DFT results

As2Se3 (C2/m); PBEsol+D3(BJ); average volume per atom: 22 Å³ per atom; vs measured: volume 23.13 Å³/atom (diffraction)
AgHg2InSe3S (Cm, no. 8); DFT-r2SCAN; average volume per atom: 28 Å³ per atom
Cu3SbS4 (P-43m), -2.4% uniaxial strain along [111]; PET-OMat-S (machine-learned potential); average volume per atom: 20 Å³ per atom; vs measured: unstrained Cu3SbS4 (I-42m): volume 19.49 Å³/atom (diffraction)
Pb6S5Se (C2/m, no. 12); SevenNet-l3i5 (machine-learned potential); average volume per atom: 28 Å³ per atom
ordered In0.5Ga0.25Al0.25N (P-42m, no. 111); DFT-r2SCAN; average volume per atom: 13 Å³ per atom
ordered Si0.5Sn0.5 (Pmma, no. 51), at 8 gigapascals; DFT-HSE06; average volume per atom: 24 Å³ per atom
ScNaF4 (P4/mmm, no. 123); rev-vdW-DF2; average volume per atom: 12 Å³ per atom; vs measured: ScNaF4 (P31): volume 12.50 Å³/atom (293 K, diffraction)
TiNbC2 (R3m); DFT (LDA); average volume per atom: 11 Å³ per atom